First-principles data

According to GGA-PBE, CaMg2As2 [P-3m1, trigonal] (biaxially strained by -0.8% in the (0001) plane) has a volume of 23.5 Å³ per atom. Measurements on unstrained CaMg2As2 (P-3m1) find a volume of 23.26 Å³/atom (diffraction).

At the GGA-PBEsol level, CsCuO [Cmcm, orthorhombic] (remark: without LO-TO splitting) shows a highest zone-center phonon of 623 cm⁻¹.

According to GGA-PBE, Sc2InHf2N5 [R-3m, rhombohedral] (uniaxially strained by -2% along [11-20]) has an energy relative to the unstrained cell of 5.481 meV/atom and a uniaxial stress, positive in tension of -6.657 GPa.

At the r²SCAN level, In5Al3N8 [C2/m, monoclinic] shows a volume of 11.0 Å³ per atom.

At the PET-OMat-S (machine-learned potential) level, ZrTi7N4 [Cm] shows a volume of 12.9 Å³ per atom.

At the GGA-PBE level, SrCaAl4Si4 [P2/m] (-1% biaxial strain in the (001) plane) (remark: doubtful) shows a density of states within about 0.2 eV of the Fermi level of 0.101 states/eV per atom.

At the GGA-PBEsol level, TaSb2BiO10 [Amm2, orthorhombic] shows an electron effective mass of 0.48 electron masses.

At the GFN1-xTB (tight binding) level, rock-salt InP [Fm-3m] shows an elastic Debye temperature of 354.0 K. When InP (F-43m) is measured, the Debye temperature is 420 K.

At the GGA-PBEsol level, SnGeSeS3 [P1, triclinic] (uniaxially strained by -1% along [001]) shows an energy relative to the unstrained cell of 0.262 meV/atom and a uniaxial stress, positive in tension of -0.293 GPa.

At the GGA-PBEsol level, ZnGa6SiN8 [P-42m, tetragonal] ([110], [001] shear strain component = +3.6%) shows an electron effective mass of 0.19 electron masses.

According to PET-OMAD-S (machine-learned potential), In3GaP4 [Cm, monoclinic] has a volume of 24.0 Å³ per atom.

At the GFN1-xTB (tight binding) level, zinc-blende BP [F-43m, cubic] shows a bulk modulus of 163 GPa. Experimentally, BP (F-43m) has a bulk modulus of 173 GPa (zinc blende, elastic measurements).

According to PET-OMat-S (machine-learned potential), Ti2VCu3 [P3m1] has a formation energy of 0.13 eV per atom.

At the GGA-PBE level, IrCoAl2 [P4/mmm, tetragonal] (remark: doubtful) shows a mean Fermi velocity of 4.587 10⁵ m/s.

According to GGA-PBE, ScTiAl2O6 [P-3m1, trigonal] (remark: doubtful: it includes the strain energy of another functional's geometry) has a formation energy of -3.04 eV per atom.

At the rev-vdW-DF2 level, PbSc4Te7 [P-3m1, trigonal] shows a formation energy of -1.07 eV per atom.

According to PBE+D3, anatase-type SnO2 has a calculated band gap of 1.29 eV. When SnO2 (tetragonal, P42/mnm) is measured, the band gap is 3.6 eV.

At the GGA-PBE level, Co2NiSi6 [Immm, orthorhombic] (at 10 gigapascals) shows a volume of 12.3 Å³ per atom.

At the GGA-PBE level, rock-salt NbC [Fm-3m] shows an elastic constant C44 of 175.5 GPa, a Poisson's ratio (Hill average) of 0.218, a longitudinal speed of sound in a polycrystal of 8.668 km/s, a transverse speed of sound in a polycrystal of 5.205 km/s and an elastic Debye temperature of 764.7 K. Measurements on it find a C44 of 150 GPa (rock salt, single crystal), a Poisson's ratio of 0.22 (experiment of Brown et al. 1966) and a Debye temperature of 761 K (NaCl type, calorimetric).

At the GGA-PBEsol level, Cu2Se [Pn-3m, cubic] shows a density of 5.031 g/cm³, a mean distance to the nearest neighbour of 2.227 Å, a lattice constant a of 5.143 Å and a mean distance from the Se site to its 4 nearest neighbours of 2.227 Å. When Cu2Se (cubic C1, Fm-3m) is measured, the density is 6.84 g/cm³.

According to GFN1-xTB (tight binding), ZrS2 [P21/c, monoclinic] has a calculated smallest direct gap of 0.756 eV.

At the GGA-PBEsol level, CuSbF4 [Cmmm, orthorhombic] shows a formation energy of -1.66 eV per atom.

At the r²SCAN level, La2BiAlO6 [P4/mmm, tetragonal] shows a density of 7.254 g/cm³, a mean distance to the nearest neighbour of 2.122 Å, a lattice constant a of 5.727 Å, a lattice constant c of 4.256 Å and a mean distance from the Bi site to its 6 nearest neighbours of 2.194 Å.

At the GFN1-xTB (tight binding) level, InGaN2 [P3m1] (-2% biaxial strain in the (0001) plane) (remark: without LO-TO splitting) shows a highest zone-center phonon of 476 cm⁻¹.